Computed values

rocksalt lithium chloride, under biaxial strain of +3.6% in the (001) plane | GGA-PBEsol | calculated density: 2.069 g/cm3 | mean NN distance: 2.476 angstrom | shortest Li–neighbor distance in the first coordination shell: 2.476 angstrom | distance from Li to its farthest first-shell neighbor: 2.621 angstrom | out-of-plane strain ε⊥ for the (001) orientation: -2.157 %; vs measured: unstrained LiCl (cubic, Fm-3m): density 2.07 g/cm³ (298 K)
VZrC2 in R-3m | GGA-PBEsol | calculated density: 6.488 g/cm3 | mean NN distance: 2.162 angstrom | unit-cell edge length a: 3.113 angstrom | c lattice constant: 15.21 angstrom | avg. NN distance at the V site (6 neighbors): 2.122 angstrom
trigonal Rh-Cu-Al compound RhCuAl2 in P3m1 | GGA-PBEsol | calculated density: 6.581 g/cm3 | mean NN distance: 2.502 angstrom | unit-cell edge length a: 2.796 angstrom | c lattice constant: 8.213 angstrom | avg. NN distance at the Rh site (12 neighbors): 2.679 angstrom
monoclinic hafnia | GGA-PBEsol | calculated density: 10.32 g/cm3 | mean NN distance: 2.065 angstrom | unit-cell edge length a: 5.078 angstrom | lattice constant b: 5.157 angstrom | c lattice constant: 5.246 angstrom | conventional unit cell angle β: 99.65 deg; vs measured: density 10.108 g/cm³ (monoclinic, baddeleyite type, 298 K, X-ray density), a = 5.116, b = 5.172, c = 5.295 Å (on the paper's own axes)
trigonal Al1 B1 P2 in P3m1 | GGA-PBEsol | calculated density: 2.623 g/cm3 | mean NN distance: 2.080 angstrom | unit-cell edge length a: 3.489 angstrom | c lattice constant: 5.991 angstrom | avg. NN distance at the B site (4 neighbors): 2.073 angstrom
rock-salt BaS in Fm-3m, +1% biaxial strain in the (001) plane | GGA-PBEsol | calculated density: 4.339 g/cm3 | mean NN distance: 3.161 angstrom | shortest S–neighbor distance in the first coordination shell: 3.161 angstrom | distance from S to its farthest first-shell neighbor: 3.202 angstrom | out-of-plane strain ε⊥ for the (001) orientation: -0.315 %; vs measured: unstrained BaS (Fm-3m): density 4.25 g/cm³
B1 yttrium monoselenide | GGA-PBEsol | calculated density: 6.047 g/cm3 | mean NN distance: 2.846 angstrom | unit-cell edge length a: 5.692 angstrom | avg. NN distance at the Y site (6 neighbors): 2.846 angstrom; vs measured: a = 5.703 Å (rock-salt)
cubic Li-Pd-Ga compound LiPdGa2 in Fm-3m | GGA-PBEsol | calculated density: 7.455 g/cm3 | mean NN distance: 2.635 angstrom | unit-cell edge length a: 6.084 angstrom | avg. NN distance at the Ga site (8 neighbors): 2.635 angstrom; vs measured: a = 6.055 Å (diffraction)